{"formula": "Cr2CN", "sg": "R-3m, no. 166", "case": "FM ordering", "xc": "AM05", "density of states within about 0.2 eV of the Fermi level [states/eV per atom]": 0.706, "mean Fermi velocity [10⁵ m/s]": 2.627, "spin polarisation near the Fermi level [%]": 35.08, "largest spin moment on one atom [μB]": 1.567}
{"formula": "RuAl3", "sg": "P4/mmm, no. 123", "xc": "PBEsol", "density of states within about 0.2 eV of the Fermi level [states/eV per atom]": 0.303}
{"formula": "PbGePBi", "sg": "R3m", "xc": "AM05", "density of states within about 0.2 eV of the Fermi level [states/eV per atom]": 0.394, "mean Fermi velocity [10⁵ m/s]": 6.859}
{"formula": "NaEuHfWO6", "sg": "F-43m", "xc": "PBEsol", "remark": "doubtful", "density of states within about 0.2 eV of the Fermi level [states/eV per atom]": 0.304, "spin polarisation near the Fermi level [%]": 30.19}
{"formula": "Ag5CuSb2", "sg": "Pm, no. 6", "xc": "LAK", "density of states within about 0.2 eV of the Fermi level [states/eV per atom]": 0.157}
{"formula": "Na2Al2SiPb", "sg": "P4mm, no. 99", "xc": "revTPSS", "remark": "doubtful", "density of states within about 0.2 eV of the Fermi level [states/eV per atom]": 0.193}
{"formula": "Ce2NiSi3", "sg": "P-6m2, no. 187", "xc": "PBEsol", "remark": "doubtful", "density of states within about 0.2 eV of the Fermi level [states/eV per atom]": 1.034}
{"formula": "NbMnB", "sg": "P-62m", "xc": "PW91", "remark": "doubtful", "density of states within about 0.2 eV of the Fermi level [states/eV per atom]": 0.413}
{"formula": "WMoCuAl5", "sg": "P4/mmm, no. 123", "case": "[110]–[001] shear strain: +2.25%", "xc": "PBE", "density of states within about 0.2 eV of the Fermi level [states/eV per atom]": 0.117}
{"formula": "CaPt2", "sg": "Fd-3m, no. 227", "case": "with the lattice vectors of CaAl2", "xc": "r2SCAN", "density of states within about 0.2 eV of the Fermi level [states/eV per atom]": 0.675, "shear modulus (Hill average) [GPa]": 36.99, "Young's modulus (Hill average) [GPa]": 95.21, "elastic constant C11 [GPa]": 113.9, "elastic constant C12 [GPa]": 54.72, "elastic constant C44 [GPa]": 42.94}
{"formula": "MoIr", "sg": "R-3m", "xc": "PBEsol", "density of states within about 0.2 eV of the Fermi level [states/eV per atom]": 0.793, "mean Fermi velocity [10⁵ m/s]": 6.360, "shear modulus (Hill average) [GPa]": 174.6, "Young's modulus (Hill average) [GPa]": 445.5, "elastic constant C11 [GPa]": 583.8, "elastic constant C12 [GPa]": 247.2}
{"formula": "Ag6InSn", "sg": "P4/mmm", "xc": "LDA (VWN)", "density of states within about 0.2 eV of the Fermi level [states/eV per atom]": 0.287}
{"formula": "CdSnAs2", "sg": "P3m1", "case": "at 3 GPa", "xc": "PBE", "density of states within about 0.2 eV of the Fermi level [states/eV per atom]": 0.193, "mean Fermi velocity [10⁵ m/s]": 2.984}
{"formula": "Fe4Ni", "sg": "Fmmm, no. 69", "case": "biaxial ε∥ = -1%, (001) plane", "xc": "LDA", "density of states within about 0.2 eV of the Fermi level [states/eV per atom]": 1.139, "spin polarisation near the Fermi level [%]": 10.23, "largest spin moment on one atom [μB]": 2.006, "energy relative to the unstrained cell [meV/atom]": 3.113, "mean in-plane stress, positive in tension [GPa]": -4.763}
{"formula": "Sb2OTe2", "sg": "P4/nmm, no. 129", "case": "with the lattice vectors of Sb2OSe2", "xc": "PBE+D3(BJ)", "remark": "doubtful", "density of states within about 0.2 eV of the Fermi level [states/eV per atom]": 0.142}
{"formula": "Ga2S2Te", "sg": "I4/mmm", "case": "on the lattice of In2S2Te", "xc": "PBE", "density of states within about 0.2 eV of the Fermi level [states/eV per atom]": 0.837}
{"formula": "WAl", "sg": "Cmcm", "xc": "PBE", "density of states within about 0.2 eV of the Fermi level [states/eV per atom]": 0.608, "mean Fermi velocity [10⁵ m/s]": 3.947}
{"formula": "IrPd2Au3", "sg": "C2/m, no. 12", "xc": "BLYP", "density of states within about 0.2 eV of the Fermi level [states/eV per atom]": 1.001}
{"formula": "Pt3PdGeSi3", "sg": "Pm", "xc": "PBEsol", "density of states within about 0.2 eV of the Fermi level [states/eV per atom]": 0.243}
{"formula": "NbTa3Si4", "sg": "Pmmm, no. 47", "xc": "PBE", "density of states within about 0.2 eV of the Fermi level [states/eV per atom]": 0.438}
{"formula": "Sr2FeNbO6", "sg": "P4/mmm", "case": "on the lattice of Sr2AlNbO6", "xc": "r2SCAN", "density of states within about 0.2 eV of the Fermi level [states/eV per atom]": 0.147, "spin polarisation near the Fermi level [%]": -26.74, "largest spin moment on one atom [μB]": 3.712}
{"formula": "BaFe2PSb", "sg": "I4mm, no. 107", "xc": "PBE", "density of states within about 0.2 eV of the Fermi level [states/eV per atom]": 0.693}
{"formula": "PbCd4Se5", "sg": "I4/mmm", "case": "at 3 GPa", "xc": "PBE", "remark": "doubtful", "density of states within about 0.2 eV of the Fermi level [states/eV per atom]": 0.118}
{"formula": "GdYGe2", "sg": "Amm2, no. 38", "case": "biaxial ε∥ = -0.5%, (100) plane", "xc": "PBEsol", "density of states within about 0.2 eV of the Fermi level [states/eV per atom]": 0.576, "mean Fermi velocity [10⁵ m/s]": 3.980, "spin polarisation near the Fermi level [%]": -12.71, "largest spin moment on one atom [μB]": 6.999, "energy relative to the unstrained cell [meV/atom]": 0.655, "mean in-plane stress, positive in tension [GPa]": -0.908}
{"formula": "HgZnSb", "sg": "P4/nmm, no. 129", "case": "with the lattice vectors of NaZnSb", "xc": "r2SCAN", "density of states within about 0.2 eV of the Fermi level [states/eV per atom]": 0.390}
{"formula": "V3Mn3Sn2", "sg": "Pm, no. 6", "xc": "PBEsol", "density of states within about 0.2 eV of the Fermi level [states/eV per atom]": 0.800, "spin polarisation near the Fermi level [%]": 6.74, "largest spin moment on one atom [μB]": 1.643}
{"formula": "TiCoNi2Al2", "sg": "P3m1, no. 156", "case": "biaxial ε∥ = +3%, (0001) plane", "xc": "WC", "density of states within about 0.2 eV of the Fermi level [states/eV per atom]": 0.829, "energy relative to the unstrained cell [meV/atom]": 24.29, "mean in-plane stress, positive in tension [GPa]": 10.43}
{"formula": "CrNbO4", "sg": "I-4m2", "case": "+3% biaxial strain in the (001) plane, other dimensions held", "xc": "LDA", "density of states within about 0.2 eV of the Fermi level [states/eV per atom]": 0.090, "spin polarisation near the Fermi level [%]": 69.41, "largest spin moment on one atom [μB]": 2.757}
{"formula": "Mg3Pd3As4", "sg": "P-43m", "xc": "PBE", "remark": "doubtful", "density of states within about 0.2 eV of the Fermi level [states/eV per atom]": 0.560}
{"formula": "YVO3", "sg": "Imma", "xc": "WC", "density of states within about 0.2 eV of the Fermi level [states/eV per atom]": 0.529, "spin polarisation near the Fermi level [%]": 98.96, "largest spin moment on one atom [μB]": 1.411, "measured": "YVO3 (low-temperature perovskite phase (below 75 K), Pnma): ordered moment = 1.72 μB (single crystal, for V, neutron diffraction magnetic refinement)"}
{"formula": "Li2ScTaRh4", "sg": "R-3m", "xc": "PBEsol", "density of states within about 0.2 eV of the Fermi level [states/eV per atom]": 0.461}
{"formula": "AlAg", "sg": "C2/m, no. 12", "xc": "PBE", "density of states within about 0.2 eV of the Fermi level [states/eV per atom]": 0.227}